Hf6O (hafnium oxide) (No. 163), carbon on the oxygen site, 1 in 6 / DFT-r2SCAN / cell parameter a 5.555 Å / cell length c 10.23 Å / mean distance between the dopant and its 6 nearest neighbours 2.259 Å / volume change per atom 0.540 %
TiHfGe2Te8 (No. 8), two-dimensional (2D) nanosheet, 2 layers / rVV10 / electron affinity χ 4.4 eV
wurtzite CdTe(11-20) surface (No. 186), 6.9 Å film / DFT-PBEsol / E_vac − E_VBM 5.5 eV [experiment: CdTe (F-43m): ionisation energy 5.72 eV]
PtNi2Si6 (platinum nickel silicide) (No. 164), (11-20)-oriented surface, 7.9 Å film / DFT-PBE / average nearest-neighbor distance 2.364 Å / film thickness (nucleus to nucleus) 6.203 Å / min. internuclear distance 2.285 Å
VMo3N4 (P-3m1), neutral Mo-on-V antisite, 32-atom cell / DFT-PBEsol / density of states within about 0.4 eV of the Fermi energy 0.408 states/eV per atom
Hf3S4Se2 (C2/m) / PBE+D3(BJ) / cell volume per atom 23 Å³ per atom
Y2Ni2BiSb (yttrium nickel bismuth antimonide) (No. 160), (11-20)-oriented surface, 6.8 Å film / DFT-r2SCAN (remark: doubtful: it includes the strain energy of another functional's geometry) / E_surf 1.3 J/m²
RuCo4 (C2/m), (001) surface, 15.8 Å film / DFT-PBEsol (remark: doubtful) / net magnetization 1.1 Bohr magnetons per atom
Th-Fe compound ThFe3 (No. 166) / DFT-r2SCAN / net magnetization 1.5 Bohr magnetons per atom [experiment: saturation moment per atom 1.03 μB (PuNi3 type, 0 K)]
In2S3 (indium sulfide) (No. 167), (10-11)-oriented surface, 8.2 Å film / WC / electron affinity χ 5.4 eV
NbTi3O8 (niobium titanium oxide) (No. 65), neutral vacant oxygen site (site 3 of 3), 24-atom cell, from the pure elements / DFT-r2SCAN / defect formation enthalpy ΔHf 6.0 eV
Ga4P3As (No. 166), selenium on the arsenic site, 1 in 4 / PBE+D3 / calculated energy gap between occupied and unoccupied states 0.000 eV
Pt4GeSi3 (No. 31), neutral vacant germanium site, 32-atom cell, from the pure elements / PET-OMat-S (machine-learned potential) / defect formation enthalpy ΔHf 0.8 eV
HfTi2N3 (P-3m1), neutral N vacancy (next to 3 Hf and 3 Ti), 24-atom cell / DFT-PBEsol / density of states within about 0.4 eV of the Fermi energy 0.401 states/eV per atom
ZrHf3C2N2 (No. 6) / DFT-PBEsol / density of states within about 0.4 eV of the Fermi energy 0.223 states/eV per atom
HfZrO4 (hafnium zirconium oxide) (No. 11) / SevenNet-l3i5 (machine-learned potential) / formation energy -3.4 eV atom⁻¹
CaF2-type NiSi2 / DFT-PBEsol / cell volume per atom 13 Å³ per atom [experiment: volume 13.17 Å³/atom (diffraction)]
Li9BiSb2 (lithium bismuth antimonide) (No. 71) / SevenNet-l3i5+D3(BJ) (machine-learned potential) / cell volume per atom 17 Å³ per atom
AlInGa2S6 (aluminum indium gallium sulfide) (No. 146), neutral vacant sulfur site (site 2 of 2), 30-atom cell / HSE06@PBE / calculated largest spacing between adjacent energy levels near the Fermi level 1.773 eV / calculated energy gap between occupied and unoccupied states 1.773 eV
GeS2 (No. 137), two-dimensional (2D) nanosheet, 4 layers / r²SCAN+D3(BJ) / calculated energy band gap 1.6 eV [experiment: bulk GeS2 (amorphous, glass): optical gap 3.2 eV (approximate)]
MnMoO4 (manganese molybdenum oxide) (No. 13), neutral lithium interstitial, 24-atom cell / r²SCAN+rVV10 (remark: not the ground state) / total spin magnetic moment of the cell 11 μB / highest spin moment of any atom 2.468 μB
Ta-W-Mo compound TaWMo (No. 156), (11-20)-oriented surface, 9.1 Å film / DFT-PBE / calculated energy band gap 0.0 eV
NbTaCN(11-20) surface (No. 166), 7.8 Å film / DFT-PBEsol / workfunction 4.0 eV
α-AgF2 (Pbca), sheet, 1 layer / PBEsol+D3(BJ) / density of states within about 0.2 eV of the Fermi energy 0.843 states/eV per atom
AlGa3As4 (aluminum gallium arsenide) (No. 221) / PET-MAD-S 1.6 (machine-learned potential) / polycrystalline shear modulus in the Voigt-Reuss-Hill approximation 38.37 GPa / Hill-averaged Young's modulus 99.79 GPa / energy relative to the composition-weighted average of AlAs and GaAs in their Fm-3m forms 1.382 meV/atom
Li2TaNbO6 (lithium tantalum niobium oxide) (No. 146), hafnium on the tantalum site, 1 in 4 / DFT-PBEsol / total spin magnetic moment of the cell 1 μB / highest spin moment of any atom 0.102 μB
Sc(111) surface (No. 225), 5.4 Å film / DFT-PBEsol (remark: doubtful: it includes the strain energy of another functional's geometry) / E_surf 1.2 J/m²
Bi3SbS3Te3 (No. 6) / PBE+D3(BJ) / formation energy -0.3 eV atom⁻¹
MgZnSe2 (magnesium zinc selenide) (No. 186) / vdW-DF-cx / harmonic mean of the directional hole effective masses 0.361 mₑ
W-Mo compound WMo2 (No. 139), (110)-oriented surface, 8.9 Å film / DFT-r2SCAN / calculated energy band gap 0.0 eV
Pb2Cs2ICl3Br2 (No. 69) / HSE06@PBE / calculated energy band gap 2.1 eV
CrMoN2 (chromium molybdenum nitride) (No. 25), neutral vacant chromium site, 32-atom cell, from the pure elements / PET-OMat-S (machine-learned potential) / defect formation enthalpy ΔHf 0.7 eV